HSE06+D3 predicts that AlSCl (space group P3m1) has a volume of 24.0 Å³ per atom.

r2SCAN+D3(BJ) gives CsNaAg2Te2 (space group No. 164) a hole mass (harmonic mean over directions) of 0.222 m_e.

r²SCAN gives ZnGa2Se2Te2 (space group No. 1) an energy of formation of -0.61 eV per atom.

r²SCAN gives KNa2TlCl4 (space group No. 10) a mean electron mass of 0.79 electron masses.

GGA-PBEsol gives MnCo4Al2In (space group No. 47) a volume of 12.1 Å³ per atom.

r2SCANh predicts that Fr2Ga2Bi2O (space group No. 12) has a computed band gap of 0.68 eV.

SevenNet-0 (machine-learned potential) gives PdAg2Sn4 (space group R-3m) an elastic constant C44 of 15.16 GPa, a Poisson's ratio (Hill average) of 0.431, a longitudinal speed of sound in a polycrystal of 3.054 km/s, a transverse speed of sound in a polycrystal of 1.062 km/s and an elastic Debye temperature of 124.5 K.

HSE gives Ge6SiC (space group No. 160) (+1% uniaxial strain along [0001]) a density of states within about 0.2 eV of the Fermi level of 0.056 states/eV per atom, an energy relative to the unstrained cell of 1.181 meV/atom and a uniaxial stress, positive in tension of 1.912 GPa.

PET-OMat-S (machine-learned potential) gives WRuNi2 (space group No. 123) a shear modulus (Hill average) of 108.2 GPa, a Young's modulus (Hill average) of 283.4 GPa, an elastic constant C11 of 353.0 GPa, an elastic constant C12 of 233.6 GPa, an elastic constant C13 of 181.7 GPa and an elastic constant C33 of 338.0 GPa.

HSE predicts that BaLaO (space group No. 129) has a bulk modulus of 22 GPa.

HISS predicts that Ga2Al2TeS3Se2 (space group No. 1) has a computed band gap of 3.38 eV.

Measurements on SrIn2O4 (Pnma) find a volume of 13.10 Å³/atom (diffraction). PET-MAD-S 1.6+D3(BJ) (machine-learned potential) gives strontium indate (space group No. 227) a volume of 15.0 Å³ per atom.

r²SCAN gives Cd4Zn2Se2Te3S (space group No. 1) (+2% biaxial strain in the (100) plane) an energy relative to the unstrained cell of 6.447 meV/atom and a mean in-plane stress, positive in tension of 1.738 GPa.

TASK gives AlBN2 (space group P-4m2) (at 5 GPa) a computed band gap of 4.22 eV.

PET-OMat-S (machine-learned potential) predicts that La2PtMgN (space group No. 123) has a volume of 21.6 Å³ per atom.

r2SCAN+rVV10 predicts that Ni2Te (space group No. 63) (+1% biaxial strain in the (010) plane) (remark: without LO-TO splitting) has a top optical phonon of 276 cm⁻¹.

r2SCAN+rVV10 gives RhRuAl2 (space group No. 225) a volume of 13.1 Å³ per atom.

HSE gives MgHg3RhNi (space group C2/m) (at 12 GPa) (remark: without LO-TO splitting) a top optical phonon of 368 cm⁻¹.

r²SCAN predicts that Rb2CdZnBi2 (space group P-6m2) has a density of 5.532 g/cm³, a mean distance to the nearest neighbour of 3.184 Å, a lattice constant a of 4.864 Å, a lattice constant c of 11.23 Å and a mean distance from the Bi site to its 3 nearest neighbours of 2.808 Å.

PET-OMAD-S (machine-learned potential) gives Ca2CdH6 (space group No. 225) a longitudinal speed of sound in a polycrystal of 4.869 km/s, a transverse speed of sound in a polycrystal of 2.686 km/s and an elastic Debye temperature of 403.9 K.

HSE predicts that Ca4PAsI2 (space group No. 10) has a computed band gap of 2.30 eV.

Experimentally, InP (F-43m) has a volume of 25.41 Å³/atom (diffraction). r²SCAN predicts that indium phosphide (space group No. 187) has a volume of 21.6 Å³ per atom.

When Mn3Ge (Pm-3m) is measured, the ordered moment is 0.87 μB (powder, for Mn, saturation magnetisation per Mn). r2SCAN+SOC predicts that L12 Mn3Ge (space group Pm-3m) has a density of states within about 0.2 eV of the Fermi level of 0.615 states/eV per atom, a largest spin moment on one atom of 3.192 μB and a largest orbital moment on one atom, in size of 0.003 μB.

SevenNet-l3i5 (machine-learned potential) gives HfPb2 (space group No. 129) an energy of formation of 0.22 eV per atom.